DFT results

| formula | symmetry | system | functional | remark | theoretical band gap E<sub>g</sub> [eV] | observed |
|---|---|---|---|---|---|---|
| magnesium boride (MgB<sub>4</sub>) | Pnma | - | DD-r2SCANH | - | 0.76 | - |
| Sn<sub>8</sub>Cd<sub>3</sub>Be<sub>4</sub>TcP<sub>16</sub> | I-4 | - | DFT-HSE06 | - | 0.00 | - |
| Cd2OTe | I-42d | start: HSE06 | GW (G₀W₀@HSE06) | - | 0.79 | - |
| sodium magnesium tin sulfide (Na<sub>2</sub>Mg<sub>3</sub>SnS<sub>6</sub>) | C2/m | - | DFT-HSE06 | - | 2.45 | - |
| TbMg4O(BO3)3 | Cm | - | PBE0 | 4f levels left out | 6.59 | - |
| mercury cadmium telluride (Hg<sub>2</sub>CdTe<sub>3</sub>) | Cmc2<sub>1</sub> | - | r2SCAN+rVV10 | - | 0.12 | - |
| scandium nickel phosphide (ScNiP) | Pnma | - | DFT-r2SCAN | - | 0.00 | - |
| samarium tungsten oxide (Sm<sub>3</sub>WO<sub>7</sub>) | C222<sub>1</sub> | - | DFT-HSE06 | 4f levels left out | 1.44 | - |
| Ag7Cd4SnGe4S16 | P1 | - | r2SCANh | - | 0.94 | - |
| barium strontium titanium oxide (BaSr<sub>3</sub>Ti<sub>4</sub>O<sub>12</sub>) | I4mm | - | DFT-HSE06 | - | 3.39 | Ba0.25Sr0.75TiO3 (alloy, Pm-3m): band gap = 3.4 eV (film, UV-vis spectrophotometry) |
| Rb16Hg7PdF32 | P4/mmm | - | r2SCAN0 | - | 4.40 | - |
| ilmenite-type LiAsO3 | R-3 | - | DFT-HSE06 | - | 6.01 | - |
| ZnRb<sub>2</sub>GeTe<sub>4</sub> | I-42m | - | DFT-HSE06 | - | 1.30 | - |
| potassium cadmium phosphide (KCdP) | P4/nmm | - | DFT-r2SCAN | - | 1.02 | - |
| silver bismuth titanium fluoride (Ag<sub>8</sub>Bi<sub>7</sub>TiF<sub>32</sub>) | I4/mmm | - | r2SCAN0 | - | 4.07 | - |
| zirconium iridium oxide (Zr<sub>15</sub>IrO<sub>32</sub>) | P1 | - | DFT-HSE06 | - | 1.99 | - |
| iron iridium oxide (FeIrO<sub>4</sub>) | I4<sub>1</sub>md | - | DFT-HSE06 | - | 0.53 | - |
| Li<sub>3</sub>Pb intermetallic | Fm-3m | - | DFT-r2SCAN | - | 0.00 | - |
| potassium samarium fluoride (K<sub>2</sub>SmF<sub>5</sub>) | Pnma | - | DFT-r2SCAN | 4f levels left out | 7.75 | - |
| K2ZnBr4 | P21/m | - | DFT-HSE06 | - | 4.95 | - |
| barium lead copper oxide (Ba<sub>15</sub>PbCu<sub>32</sub>O<sub>32</sub>) | I-4m2 | - | DFT-HSE06 | - | 2.71 | - |
| MgPt<sub>7</sub>S<sub>8</sub>O<sub>32</sub> | P-1 | - | DFT-r2SCAN | - | 2.29 | - |
| Ca<sub>2</sub>BN | Cmcm | - | DFT-r2SCAN | - | 0.00 | - |
| SrSCl | Cmce | - | DD-r2SCANH with spin-orbit coupling | - | 4.09 | - |